DFT results

PBEsol run on MoSe2, 2D sheet, ε_biax = -0.5% in plane (remark: without LO-TO splitting) finished: maximum zone-center phonon frequency (no LO-TO splitting) = 356 1/cm
MACE-MPA-0 (machine-learned potential) run on Y4Bi3Sb (Pm-3m), shear strain of +4.5% between the [110] and [001] directions (remark: without LO-TO splitting) finished: maximum zone-center phonon frequency (no LO-TO splitting) = 149 1/cm
PBEsol run on ordered Sc0.5Ga0.5N (R-3m), lattice parameters set to ScAlN2 values (remark: without LO-TO splitting) finished: maximum zone-center phonon frequency (no LO-TO splitting) = 684 1/cm
r²SCAN run on Th2SbO2I (P4mm) (remark: doubtful: it relaxed to a cell whose proportions differ from the given one's by over 8%; without LO-TO splitting) finished: maximum zone-center phonon frequency (no LO-TO splitting) = 434 1/cm
PBE run on hcp Pd (P63/mmc) (remark: without LO-TO splitting) finished: maximum zone-center phonon frequency (no LO-TO splitting) = 206 1/cm
SevenNet-l3i5 (machine-learned potential) run on Pb2HfNbO6 (R3m) (remark: without LO-TO splitting) finished: maximum zone-center phonon frequency (no LO-TO splitting) = 711 1/cm
CHGNet 0.3.0 (machine-learned potential) run on CdZnHg2Te4 (P-42m) (remark: without LO-TO splitting) finished: maximum zone-center phonon frequency (no LO-TO splitting) = 127 1/cm
PET-OMAD-S (machine-learned potential) run on Ga3P2Bi (I-4m2) (remark: without LO-TO splitting) finished: maximum zone-center phonon frequency (no LO-TO splitting) = 329 1/cm
PBEsol run on Al4PAs2Sb (Pm) (remark: without LO-TO splitting) finished: maximum zone-center phonon frequency (no LO-TO splitting) = 415 1/cm
PET-OMat-S (machine-learned potential) run on Ga4As2NSb (Pm) (remark: without LO-TO splitting) finished: maximum zone-center phonon frequency (no LO-TO splitting) = 496 1/cm
PET-OMat-S (machine-learned potential) run on CrMoN2 (P3m1) (remark: without LO-TO splitting) finished: maximum zone-center phonon frequency (no LO-TO splitting) = 678 1/cm
PET-OMat-S (machine-learned potential) run on HfZr2NbO8 (Pmm2) (remark: without LO-TO splitting) finished: maximum zone-center phonon frequency (no LO-TO splitting) = 656 1/cm
MACE-MPA-0 (machine-learned potential) run on Co4Ag5Sn3 (P3m1) (remark: without LO-TO splitting) finished: maximum zone-center phonon frequency (no LO-TO splitting) = 198 1/cm
MACE-MPA-0 (machine-learned potential) run on TiNbAl4 (Amm2) (remark: without LO-TO splitting) finished: maximum zone-center phonon frequency (no LO-TO splitting) = 349 1/cm
MACE-MPA-0 (machine-learned potential) run on Pb2HfTiO6 (Amm2) (remark: without LO-TO splitting) finished: maximum zone-center phonon frequency (no LO-TO splitting) = 761 1/cm
MACE-MPA-0 (machine-learned potential) run on Sn2SiGeSe8 (Pmmm) (remark: without LO-TO splitting) finished: maximum zone-center phonon frequency (no LO-TO splitting) = 222 1/cm
PET-OMAD-S+D3(BJ) (machine-learned potential) run on alpha-TiNBr (Pmmn), (001) biaxial strain, ε = +0.75% (remark: without LO-TO splitting) finished: maximum zone-center phonon frequency (no LO-TO splitting) = 623 1/cm
PBE run on trigonal BaSi2 (P-3m1), shear strain of +4.5% between the [11-20] and [0001] directions (remark: without LO-TO splitting) finished: maximum zone-center phonon frequency (no LO-TO splitting) = 398 1/cm [experiment: BaSi2 (orthorhombic, Pnma): highest zone-centre phonon 486 cm⁻¹ (film, Raman microscopy)]
optB88-vdW run on WC-type NbN, ε_biax = +2% in the (0001) plane, all other strains zero (remark: without LO-TO splitting) finished: maximum zone-center phonon frequency (no LO-TO splitting) = 482 1/cm
PBE+D3(BJ) run on romarchite (SnO) (remark: without LO-TO splitting) finished: maximum zone-center phonon frequency (no LO-TO splitting) = 451 1/cm
PBE run on Sc3BSn (Pm-3m) (remark: without LO-TO splitting) finished: maximum zone-center phonon frequency (no LO-TO splitting) = 477 1/cm
SevenNet-l3i5 (machine-learned potential) run on ordered Na0.5Li0.5S (P63/mmc) (remark: without LO-TO splitting) finished: maximum zone-center phonon frequency (no LO-TO splitting) = 373 1/cm
LDA run on CuSe (P4/nmm), (001) biaxial strain, ε = +0.8% (remark: without LO-TO splitting) finished: maximum zone-center phonon frequency (no LO-TO splitting) = 245 1/cm [experiment: unstrained CuSe (hexagonal CuSe, P63/mmc): highest zone-centre phonon 262 cm⁻¹ (powder, micro-Raman spectroscopy)]
SevenNet-l3i5 (machine-learned potential) run on LaScSi2O7 (C2) (remark: without LO-TO splitting) finished: maximum zone-center phonon frequency (no LO-TO splitting) = 941 1/cm